- Sn2PbSi (space group I-42d), +1% uniaxial strain along [110]: MACE-MPA-0 (machine-learned potential) lowest zone-center optical phonon frequency (negative if imaginary) 24.09 cm⁻¹
- half-Heusler TiPtGe (space group F-43m): DFT-LDA calculated smallest direct gap 1.742 eV
- anticotunnite lithium oxide, -1.2% biaxial strain in the (001) plane: vdW-DF2 E_strain 1.356 meV per atom, average in-plane normal stress (+ tensile, − compressive) -2.210 GPa
- HfZrZnIn (space group I4/mmm): HISS calculated bandgap energy 0.0 eV
- CsRbAuI (space group F-43m): PET-MAD-S 1.6+D3(BJ) (machine-learned potential) aggregate compressional wave velocity VP 2.140 km/s, vt (polycrystal) 1.173 km/s, Debye temperature from elastic constants 113.0 K
- MgTiZnGa (space group Pmmm): PET-MAD-S 1.6 (machine-learned potential) (remark: without LO-TO splitting) highest phonon wavenumber at q = 0 (without LO–TO splitting) 319 cm⁻¹
- ordered Ge0.1Si0.9 (space group R3m): PET-OMat-S (machine-learned potential) bulk modulus K 84 GPa
- Ag2HgZrS2TeSe (space group P1): DFT-LDA calculated smallest direct gap 0.560 eV
- Cu3Au-type VIr3, at 6 GPa: GGA-PBEsol V/N 13 Å3/atom; vs measured: VIr3 (Pm-3m) at ambient pressure: volume 13.85 Å³/atom (diffraction)
- MgPtAs (space group F-43m): GGA-PBEsol lowest zone-center optical phonon frequency (negative if imaginary) 119.2 cm⁻¹, electron-phonon mass enhancement parameter λ 0.731, electronic mean free path at T = 300 K 4.736 nm
- RbMgAgTe2 (space group I-4m2): PET-OMAD-S+D3(BJ) (machine-learned potential) ΔEf -0.7 eV per atom
- Pt5Se6Te4 (space group P3m1), +2.25% uniaxial strain along [11-20]: rVV10 V/N 24 Å3/atom